Computed values

| Compound | Symmetry | Case | Theory | Remark | Result | observed |
|---|---|---|---|---|---|---|
| tetragonal LiSrGaP2 | I-4m2 | - | DFT-PBEsol | doubtful | reciprocal of the direction-averaged inverse hole effective mass 0.291 m0 | - |
| orthorhombic Ca3GeSe4 | Pmmm | - | DFT-PBEsol | - | Debye temperature (elastic) 320.5 K | - |
| ZnO | - | +1% uniaxial strain parallel to [11-20] | PET-MAD-S 1.6 (machine-learned potential) | - | softest optical mode frequency at q = 0 (negative if unstable) 91.75 cm⁻¹ | - |
| monoclinic Pt2Pd2GeSi3 | Pm | at 20 GPa | DFT-PBEsol | - | theoretical energy gap 0.0 eV | - |
| MoRuPt4Si6 | Pm | +1.12% shear strain between [010] and [001] | AM05 | - | average DOS within approximately ±0.4 eV of the Fermi level 0.290 states/eV per atom; strain energy per atom 0.729 meV per atom; shearing stress (τ) 1.444 GPa | - |
| LaLuAl2O6 | Pmma | - | PBE+D3(BJ) | - | electron effective mass 0.70 m0 | - |
| HfTiSi4 | Amm2 | +1.2% shear strain between [010] and [100] | DFT-PBE | - | average nearest-neighbor distance 2.527 angstrom; shortest center-to-vertex distance in the Ti coordination polyhedron 2.600 angstrom; maximum first-shell bond length around titanium 2.803 angstrom | - |
| Sn3S5Se | P3m1 | - | r2SCAN+rVV10 | - | electron effective mass 0.42 m0 | - |
| AlN | - | +2% (0001) biaxial strain, out-of-plane dimension fixed | DFT-PBEsol | - | static relative permittivity 9 | unstrained AlN (wurtzite, P63mc): static permittivity 8.5 (300 K) |
| rock-salt NbC | - | - | PET-OMat-S (machine-learned potential) | - | cell volume per atom 11 Å3/atom | volume 11.16 Å³/atom (diffraction) |
| tetragonal Al5P3As2 | I-4m2 | - | DFT-PBE | - | softest optical mode frequency at q = 0 (negative if unstable) 82.25 cm⁻¹; relative permittivity εr (electronic contribution, averaged over directions) 8.692; long-wavelength refractive index n∞ averaged over polarisation directions 2.948 | - |
| tetragonal Rb6BiAs | P4/mmm | - | MACE-MPA-0 (machine-learned potential) | - | Voigt–Reuss–Hill shear modulus 4.81 GPa; Young's modulus (Voigt–Reuss–Hill average) 12.79 GPa; elastic stiffness coefficient c11 21.86 GPa; elastic stiffness coefficient c12 4.92 GPa; elastic stiffness coefficient c13 11.38 GPa; elastic stiffness coefficient c33 13.92 GPa | - |